Simulation summary

* K₂ZnSiS₄ in I4̄: r²SCAN volume 24.4 Å³ per atom
* titanium tungsten carbide (Ti₂W₂C₃) in C2/m: HISS volume 10.9 Å³ per atom
* La₂S₂Te in P3̄m1: r2SCAN+D3(BJ)+SOC volume 30.0 Å³ per atom
* intermetallic NbRh₂Al₃ in P4/mmm: r2SCAN+rVV10 volume 14.3 Å³ per atom
* CdZnSe2 in R3m, -1% biaxial strain in the (0001) plane: vdW-DF2 volume 27.9 Å³ per atom
* Pb₅S₃Se₂ in R3̄m, -4.5% uniaxial strain along [0001]: LDA volume 25.7 Å³ per atom
* L12 TiPd₃ in Pm3̄m, -1.5% uniaxial strain along [111]: OFR2 volume 14.4 Å³ per atom [expt.: unstrained TiPd3 (Pm-3m): volume 13.94 Å³/atom (diffraction)]
* scandium thallium indium telluride (Sc₃Tl₂InTe₆) in C2/m: HSE volume 31.6 Å³ per atom
* intermetallic LiTiPdAl in F4̄3m: PET-MAD-S 1.6+D3(BJ) (machine-learned potential) volume 14.1 Å³ per atom
* CaMgTl2BrCl5 in P1, at 4 GPa: LDA volume 23.4 Å³ per atom
* Na₃BrF₂ in P3̄m1: B1WC volume 16.5 Å³ per atom
* Bi₂Te₂Se in Immm: vdW-DF3-opt2 volume 33.6 Å³ per atom
* YPt2Ge2 in I4/mmm: r2SCAN+rVV10 volume 18.3 Å³ per atom
* manganese molybdenum nitride (MnMoN₂) in P6₃/mmc: optPBE-vdW (remark: not the ground state) volume 10.3 Å³ per atom
* TiO in P-62m: AM05 volume 10.1 Å³ per atom [expt.: TiO (Fm-3m): volume 9.89 Å³/atom (diffraction)]
* scandium indium nitride (Sc₂InN₃) in P2₁/m: PET-OMAD-S (machine-learned potential) volume 11.6 Å³ per atom